Simulation summary

compound & symmetry & system & method & remark & result & measured \\
\hline
HfZrS4 & P-3m1 & -0.8% biaxial strain in the (0001) plane & LDA & - & volume 20.7 Å³/atom & - \\
rhombohedral AuNiSeTe & R3m, No. 160 & pressurized to 12 GPa & PET-OMat-S (machine-learned potential) & - & volume 17.8 Å³/atom & - \\
Na2HfMoO6 & R3 & - & PET-OMAD-S (machine-learned potential) & without LO-TO splitting & top optical phonon 889 cm-1 & - \\
monoclinic Co$_4$GeSi$_3$ & P2$_1$, No. 4 & uniaxially strained by +0.5% along [001] & LDA & - & density of states within about 0.4 eV of the Fermi level 0.371 states/eV per atom & - \\
rock-salt CsCl & Fm-3m & at 1 GPa & PBE+D3(BJ) & - & volume 39.7 Å³/atom & CsCl (Fm-3m) at ambient pressure: volume = 43.24 Å³/atom (diffraction) \\
beta-InI$_3$ & - & (001) in-plane biaxial strain of +3% & r²SCAN+D3(BJ) & - & volume 45.3 Å³/atom & - \\
cubic Cs$_2$SiF$_6$ & Fm$\bar{3}$m, No. 225 & - & BLYP & - & mean electronic relative permittivity 2.024; long-wavelength refractive index (mean over directions) 1.423; birefringence (extraordinary less ordinary index) 0.000 & refractive index = 1.39 (at 589.3 nm) \\
orthorhombic Ti$_5$VO$_{10}$ & Amm2, No. 38 & (001) in-plane biaxial strain of +3% & PBEsol & - & net moment 0.21 μB/atom & - \\
rhombohedral BaSrO$_2$ & R$\bar{3}$m, No. 166 & - & r2SCAN & - & static permittivity 28.7 & - \\
cubic RbCaF$_3$ & Pm$\bar{3}$m, No. 221 & - & PET-OMat-S (machine-learned potential) & - & lowest optical phonon at the zone centre (negative if imaginary) 65.92 cm⁻¹ & - \\
B5AlN5P & P3m1 & - & MACE-MPA-0 (machine-learned potential) & - & energy of formation -0.72 eV/atom & - \\
spinel CdAl2O4 & Fd-3m & - & PBEsol & without LO-TO splitting & top optical phonon 764 cm-1 & - \\
B1 TlCl & - & - & HSE06@PBE & - & computed smallest direct gap 2.853 eV & TlCl (CsCl structure, Pm-3m): smallest direct gap = 3.41 eV (4.2 K, X6+ to X6-) \\
BeGa2P2S & P-6m2 & - & PBE & - & density of states within about 0.2 eV of the Fermi level 0.163 states/eV per atom & - \\
orthorhombic Y$_2$NBr$_3$ & Ibam, No. 72 & pressurized to 3 GPa & PBEsol & - & computed band gap 2.78 eV & - \\
orthorhombic TiTaNbN$_3$ & Imm2, No. 44 & under biaxial strain of +3.6% in the (010) plane, other dimensions fixed & rSCAN & - & computed band gap 0.00 eV & - \\
hexagonal SnReS$_4$ & P$\bar{6}$m2, No. 187 & uniaxially strained by -1.5% along [1$\bar{1}$00] & PBE+D3(BJ) & - & lattice constant a 3.383 Å; lattice constant c 11.67 Å; density 6.143 g/cm³; mean distance to the nearest neighbour 2.485 Å; shortest distance from Sn to its first shell of neighbours 2.556 Å; longest distance from Sn to its first shell of neighbours 2.566 Å & - \\
CuAu-ordered Ga$_2$SbAs & - & - & LDA & - & lowest optical phonon at the zone centre (negative if imaginary) 61.52 cm⁻¹ & - \\
orthorhombic Gd$_3$CeO$_4$ & Amm2, No. 38 & - & PBE & - & net moment 3.04 μB/atom & - \\
rhombohedral Y$_2$CdP$_2$Br$_2$ & R3m, No. 160 & - & LDA & - & energy of formation -1.26 eV/atom & - \\
rhombohedral ScGa$_2$AlS$_6$ & R3, No. 146 & - & GW (G₀W₀@PBE) & - & computed band gap 2.02 eV & - \\
zinc blende CuI & - & - & GFN1-xTB (tight binding) & - & mean electron mass 0.16 m_e & electron mass = 0.3 m_e (quoted handbook value) \\
monoclinic Ir$_2$Ni$_2$SiGe$_3$ & Pm, No. 6 & pressurized to 8 GPa & TPSS & doubtful: the k-mesh, or the interpolation on it, may be too coarse & density of states within about 0.2 eV of the Fermi level 0.332 states/eV per atom & - \\
Ti2HfCN2 & P3m1 & +1.2% biaxial strain in the (0001) plane & PET-OMat-S (machine-learned potential) & - & volume 10.8 Å³/atom & - \\
Na2InSn & P63/mmc & - & MACE-MPA-0 (machine-learned potential) & - & elastic constant C44 5.01 GPa; Poisson's ratio (Hill average) 0.412 & - \\
orthorhombic Mg$_2$Cd$_2$STe$_3$ & Pmm2, No. 25 & - & HSE06@PBE & - & computed band gap 1.83 eV & - \\
monoclinic MgZn$_2$O$_3$ & Cm, No. 8 & - & mBJ & - & computed smallest direct gap 3.197 eV & MgZn2O3 (alloy, P63mc): band gap = 3.99 eV (film, optical transmission) \\
monoclinic Bi$_4$PO$_4$Cl & C2/m, No. 12 & - & SevenNet-0 (machine-learned potential) & - & volume 18.6 Å³/atom & - \\
orthorhombic Hf$_2$ZrAl & Pmm2, No. 25 & (010) in-plane biaxial strain of -1.6% & PET-MAD-S 1.6 (machine-learned potential) & - & energy relative to the unstrained cell 6.674 meV/atom; mean in-plane stress, positive in tension -3.264 GPa & - \\
trigonal In$_3$AlAs$_4$ & P3m1, No. 156 & - & PBEsol & - & energy of formation -0.23 eV/atom & - \\
Ba2ScTaO6 & P4/mmm & +1.5% biaxial strain in the (110) plane, other dimensions held & PBE & without LO-TO splitting & top optical phonon 686 cm-1 & - \\
rhombohedral GeTe & - & - & SevenNet-0 (machine-learned potential) & - & energy of formation -0.13 eV/atom & formation enthalpy = -7.8 kcal/mol (298 K) \\